DFT results

trigonal V₂SrO₆ (P3̄1m) by TM -> cell volume per atom 12.8 Å³/atom [observed: V2SrO6 (Pnma): volume = 12.49 Å³/atom (diffraction)]
trigonal NiRh₅ (P3̄m1) by GGA-PBEsol -> cell volume per atom 13.1 Å³/atom
Ta2Mo5 (C2/m) by EAM (force field) -> cell volume per atom 16.2 Å³/atom
hexagonal Ni₅Co (P6̄2m) by r²SCAN -> cell volume per atom 10.5 Å³/atom
monoclinic Ni₇CuAg₂Ca₂ (Pm) by GGA-PBEsol -> cell volume per atom 13.7 Å³/atom
monoclinic Sr₆AsP₂At₃ (C2/c) by r²SCAN -> cell volume per atom 36.5 Å³/atom
tetragonal AgCo₆Ni (P4/mmm), 3 GPa by MACE-MPA-0 (machine-learned potential) -> cell volume per atom 11.6 Å³/atom
Cs2RbAsF6 (Fm-3m), +1.2% biaxial strain in the (110) plane by r²SCAN -> cell volume per atom 21.2 Å³/atom
tetragonal Pt₃Fe (I4/mmm), (001) plane strained biaxially by +1.5% by EAM (force field) -> cell volume per atom 14.0 Å³/atom [observed: unstrained Pt3Fe (Pm-3m): volume = 14.42 Å³/atom (diffraction)]
orthorhombic Zn₂Ni₃Pt₃ (Pmmm) by r²SCAN -> cell volume per atom 13.1 Å³/atom
tetragonal Co₉CrV₂ (P4/mmm) by r²SCAN -> cell volume per atom 10.4 Å³/atom
monoclinic Sn₄Au₄YLa₃ (C2/m) by PET-OMat-S (machine-learned potential) -> cell volume per atom 26.1 Å³/atom